First-principles data

[PBE] FePd intermetallic (No. 166): unit cell dimension a = 2.722 angstrom, unit cell dimension c = 13.04 angstrom
[PBE] La3Sn7 intermetallic (No. 65): unit cell dimension a = 4.634 angstrom, unit-cell edge length b = 26.33 angstrom, unit cell dimension c = 4.730 angstrom; vs measured: a = 4.592, b = 26.19, c = 4.681 Å (293 K, diffraction, on the paper's own axes)
[PBEsol] Ta3NbC4 (Pmmm): unit cell dimension a = 3.143 angstrom, unit-cell edge length b = 4.446 angstrom, unit cell dimension c = 6.286 angstrom
[PBEsol] BiSb3Se2Te4, Pb_Sb (site 1 of 3) in a sheet, 1 in every 6 substituted: unit cell dimension a = 4.178 angstrom, unit-cell edge length b = 7.273 angstrom, z_max − z_min of the atomic positions = 7.119 angstrom, average distance from the impurity site to the 6 nearest atoms = 3.051 angstrom, per-atom area change ΔA/A_0 = 0.644 %
[PBE] NaSb (sodium antimonide) (No. 14): unit cell dimension a = 6.791 angstrom, unit-cell edge length b = 6.409 angstrom, unit cell dimension c = 12.54 angstrom, crystallographic density D_x = 3.958 g cm⁻³, mean NN distance = 3.074 angstrom, lattice parameter β (conventional cell) = 117.1 degrees; vs measured: a = 6.8, b = 6.34, c = 12.48 Å (experimental cell quoted from Crystal Structures 1, on the paper's own axes), density 4.03 g/cm³ (X-ray)
[PBE+D3(BJ)] BiSb3SeTe5 (No. 160): unit cell dimension a = 4.261 angstrom, unit cell dimension c = 59.33 angstrom
[PBEsol] FeCoB (iron cobalt boride) (No. 46): unit cell dimension a = 4.148 angstrom, unit-cell edge length b = 4.976 angstrom, unit cell dimension c = 4.968 angstrom, crystallographic density D_x = 8.136 g cm⁻³, mean NN distance = 2.104 angstrom, minimum distance between any two atoms = 2.074 angstrom
[PBEsol] BaNi2P4 (barium nickel phosphide) (No. 139), Ca_Ba, 1 in every 4 substituted: unit cell dimension a = 6.525 angstrom, unit cell dimension c = 5.594 angstrom, average distance from the impurity site to the 24 nearest atoms = 3.466 angstrom, relative change in volume per atom = -1.425 %
[PBE] LiInW2O8 (lithium indium tungsten oxide) (No. 3): unit cell dimension a = 4.867 angstrom, unit-cell edge length b = 5.905 angstrom, unit cell dimension c = 5.012 angstrom, crystallographic density D_x = 7.118 g cm⁻³, mean NN distance = 1.895 angstrom, avg. distance from In to its 6 NNs = 2.178 angstrom; vs measured: LiInW2O8 (C2/c): density 7.31 g/cm³ (single crystal)
[PBEsol] Ni3Al4 (C2/m): unit cell dimension a = 11.24 angstrom, unit-cell edge length b = 3.843 angstrom, unit cell dimension c = 4.770 angstrom, crystallographic density D_x = 4.810 g cm⁻³, mean NN distance = 2.394 angstrom, lattice parameter β (conventional cell) = 107.9 degrees
[PBE] vysotskite (PdS) (No. 84), Au_Pd (site 3 of 3), doped with 6.25% gold: unit cell dimension a = 6.531 angstrom, unit cell dimension c = 6.670 angstrom, average distance from the impurity site to the 4 nearest atoms = 2.396 angstrom, relative change in volume per atom = 0.750 %
[PBE] PbGeO4 (No. 65): unit cell dimension a = 6.707 angstrom, unit-cell edge length b = 6.851 angstrom, unit cell dimension c = 3.178 angstrom
[r2SCAN] In4PN3 (No. 215), Te_P, 1 in every 4 substituted: unit cell dimension a = 5.271 angstrom, average distance from the impurity site to the 4 nearest atoms = 2.699 angstrom, relative change in volume per atom = 2.446 %
[PBEsol] rutile HfO2: unit cell dimension a = 4.830 angstrom, unit cell dimension c = 3.210 angstrom, crystallographic density D_x = 9.335 g cm⁻³, mean NN distance = 2.084 angstrom, minimum distance between any two atoms = 2.084 angstrom; vs measured: HfO2 (tetragonal, P42/nmc): density 10010 kg/m³
[PBEsol] Zr6Co4GeSi5 (No. 8): unit cell dimension a = 9.901 angstrom, unit-cell edge length b = 3.829 angstrom, unit cell dimension c = 12.93 angstrom, lattice parameter β (conventional cell) = 90.82 degrees
[PBE] beta-Ge3N4 (No. 176), Sb_Ge, 1 in every 12 substituted: unit cell dimension a = 8.236 angstrom, unit cell dimension c = 3.172 angstrom, average distance from the impurity site to the 4 nearest atoms = 2.035 angstrom, relative change in volume per atom = 3.374 %
[PBEsol] MnAu (Pm-3m), Cr substituting for Mn, 1 in 16 (remark: not the ground state): unit cell dimension a = 3.149 angstrom, average distance from the impurity site to the 8 nearest atoms = 2.737 angstrom, relative change in volume per atom = -0.660 %
[PBE] BaSrTi2O6 (barium strontium titanium oxide) (No. 38), N_O (site 2 of 4), doped with 16.7% nitrogen: unit cell dimension a = 3.982 angstrom, unit-cell edge length b = 8.041 angstrom, unit cell dimension c = 8.154 angstrom, average distance from the impurity site to the 2 nearest atoms = 2.000 angstrom, relative change in volume per atom = 1.134 %
[PBE] ScCrC2 (scandium chromium carbide) (No. 194): unit cell dimension a = 3.249 angstrom, unit cell dimension c = 9.027 angstrom, crystallographic density D_x = 4.869 g cm⁻³, mean NN distance = 1.870 angstrom, minimum distance between any two atoms = 1.530 angstrom
[r2SCAN] Sc2GeSiO7 (No. 8): unit cell dimension a = 6.535 angstrom, unit-cell edge length b = 8.624 angstrom, unit cell dimension c = 4.816 angstrom, lattice parameter β (conventional cell) = 102.6 degrees
[PBEsol] Fe2Co intermetallic, (010) film, ~8 Å thick ({110} of the parent cubic lattice): unit cell dimension a = 2.791 angstrom, unit-cell edge length b = 11.88 angstrom, mean NN distance = 2.389 angstrom, z_max − z_min of the atomic positions = 5.983 angstrom
[PBEsol] Ta3Nb5N8 (tantalum niobium nitride) (No. 156), C_N (site 7 of 8), doped with 12.5% carbon: unit cell dimension a = 2.943 angstrom, unit cell dimension c = 22.87 angstrom, average distance from the impurity site to the 6 nearest atoms = 2.213 angstrom, relative change in volume per atom = 0.671 %
[PBEsol] GaAlP2 (R3m), As substituting for P (next to 1 Al and 3 Ga), under +4.5% of biaxial strain in the (0001) plane ({111} on the underlying cubic axes), 1 in 14: unit cell dimension a = 4.031 angstrom, unit cell dimension c = 18.58 angstrom, average distance from the impurity site to the 4 nearest atoms = 2.488 angstrom, relative change in volume per atom = 0.410 %
[PBEsol] GaAs (Cmc21), Sn substituting for Ga, under +1% of biaxial strain in the (10-10) plane, 1 in 16: unit cell dimension a = 4.028 angstrom, unit-cell edge length b = 6.948 angstrom, unit cell dimension c = 6.640 angstrom, average distance from the impurity site to the 4 nearest atoms = 2.638 angstrom, relative change in volume per atom = 1.157 %